Calculated properties

crystal	space group	system	theory	remark	result	observed
SiGeO4	Cm	-	DFT-r2SCAN	-	volume 16 Å³ per atom	-
CuPtF6	R-3, rhombohedral	uniaxial strain ∥ [0001]: +1%	DFT-r2SCAN	-	lattice constant a 4.918 Å; lattice constant c 13.89 Å; density 6.381 g/cm³; mean distance to the nearest neighbour 1.957 Å; shortest distance from Pt to its first shell of neighbours 1.953 Å; longest distance from Pt to its first shell of neighbours 1.953 Å	-
YNaOS	R-3m, rhombohedral	-	DFT-PBEsol	-	bulk modulus 64 GPa	-
Al4S4BrClI2	P1	-	SCAN0	-	calculated band gap 3.8 eV	-
Sc2S2Te	Immm, orthorhombic	(100)-plane biaxial strain: +4.5%	DFT-HSE06	-	calculated band gap 1.4 eV	-
Na2LaBiTeS3	Pm, monoclinic	uniaxial strain ∥ [001]: -0.5%	DFT-PBEsol	-	energy relative to the unstrained cell 0.111 meV/atom; uniaxial stress, positive in tension -0.270 GPa	-
Be2Zn3S2Te3	R3m	-	DFT-r2SCAN	without LO-TO splitting	highest zone-center phonon 511 cm⁻¹	-
Li2AgAsS4	I-42m	-	DFT-r2SCAN	-	electron effective mass 0.62 electron masses	-
Fe2Si	P-3m1, trigonal	(0001)-plane biaxial strain: +1%	PBEsol+DMFT	-	largest lasting moment of a d shell in the paramagnet 2.308 μB; largest instantaneous moment of a d shell 2.578 μB	-
MoPtGe	P2_1/m, monoclinic	-	DFT-PBEsol	without LO-TO splitting	highest zone-center phonon 256 cm⁻¹	-
Y2Ni2In	Immm, orthorhombic	-	DFT-HSE06	-	calculated band gap 0.0 eV	-
VHfMoC3	P-3m1, trigonal	-	DFT-PBEsol	-	volume 10 Å³ per atom	-
RbLi2BiBr3Cl3	P1, triclinic	(100)-plane biaxial strain: +1%	evGW0@r2SCAN	-	calculated smallest direct gap 6.065 eV	-
La2Zr2O7	C2/m, monoclinic	-	DFT-PBEsol	-	volume 18 Å³ per atom	La2Zr2O7 (Fd-3m): volume 14.26 Å³/atom (diffraction)
K2BaSnI6	R3, rhombohedral	uniaxial strain ∥ [11-20]: +1.6%	DFT-HSE06	-	volume 50 Å³ per atom	-
Nb2C	P-3m1	+2.4% biaxial strain in the (10-10) plane, other dimensions held	SevenNet-0 (machine-learned potential)	without LO-TO splitting	highest zone-center phonon 510 cm⁻¹	-
HfSeH2	Pmn2_1, orthorhombic	uniaxial strain ∥ [100]: +2%	r2SCAN+SOC	-	volume 12 Å³ per atom	-
L12 TiPd3	Pm-3m	+2% biaxial strain in the (001) plane	SevenNet-l3i5 (machine-learned potential)	-	volume 15 Å³ per atom	unstrained TiPd3 (Pm-3m): volume 13.94 Å³/atom (diffraction)
ordered Ga0.25Al0.75Sb0.25As0.75	R3m, rhombohedral	uniaxial strain ∥ [1-100]: -3.6%	DFT-PBEsol	without LO-TO splitting	highest zone-center phonon 363 cm⁻¹	-
CsAcTe2	P6_3/mmc, hexagonal	-	DD-PBE0	-	calculated smallest direct gap 3.322 eV	-
In2SnGeS4	P2/m	-	WC	-	calculated band gap 0.0 eV	-
MnCr2Te4	P-1	-	DFT-r2SCAN	-	transverse speed of sound in a polycrystal 2.067 km/s; elastic Debye temperature 232.2 K	-
NiCuAl2	P-6m2, hexagonal	-	r2SCAN+rVV10	-	density of states within about 0.2 eV of the Fermi level 0.367 states/eV per atom; mean Fermi velocity 5.994 10⁵ m/s; Drude plasma energy (mean over directions) 6.128 eV; Drude plasma energy (in the basal plane) 5.419 eV; Drude plasma energy (along c) 7.344 eV; resistivity times mean free path, ρλ (mean over directions) 10.28 10⁻¹⁶ Ω m²	-
ordered Sr2Se0.5S2.5	Cm, monoclinic	-	DFT-r2SCAN	-	volume 26 Å³ per atom	-